Computed values

At the WC level, a two-dimensional crystal of BiI6Sb shows a computed smallest direct gap of 2.468 eV.
Measurements on HfO2 (monoclinic, P21/c) find a smallest direct gap of 5.61 eV (powder, 300 K, diffuse reflectance). According to revPBE, cubic HfO2 (Fm-3m) has a computed smallest direct gap of 3.855 eV.
At the r2SCAN0 level, tetragonal CsF6ScTl2 (I4/m) (P = 8 GPa) shows a computed smallest direct gap of 5.865 eV.
At the GW (G₀W₀@PBE) level, trigonal AlAs3Ga2 (P3m1) (+3% (0001) biaxial strain, out-of-plane dimension fixed) shows a computed smallest direct gap of 0.773 eV.
Measurements on SiO2 (P42/mnm) find an optical gap of 8.75 eV (single crystal, 290 K, optical absorption threshold). At the GW (G₀W₀@PBE) level, SiO2 (I41/amd) shows a computed smallest direct gap of 9.802 eV.
According to PBE0@PBE, orthorhombic LaO4Ta (biaxially strained by -3.6% in the (001) plane) has a computed smallest direct gap of 6.335 eV.
At the GGA-PBEsol level, Zr2TiO6 (P-3m1) shows a computed smallest direct gap of 1.987 eV.
At the HSE level, monoclinic Al2As5In4Sb (Cm) (biaxially strained by -1% in the (100) plane) shows a computed smallest direct gap of 0.968 eV.
At the HSE level, trigonal ordered In0.5Ga0.25Al0.25As (P3m1) shows a computed smallest direct gap of 0.730 eV.
At the r²SCAN level, Pb2TiZrO6 (P4/mmm) shows a computed smallest direct gap of 2.721 eV.
According to HSE, monoclinic N2OZr2 (Cc) has a computed smallest direct gap of 3.183 eV.
According to HSE06@PBE, orthorhombic ordered Hf0.5Zr0.5SiO4 (Amm2) (P = 6 GPa) has a computed smallest direct gap of 4.489 eV.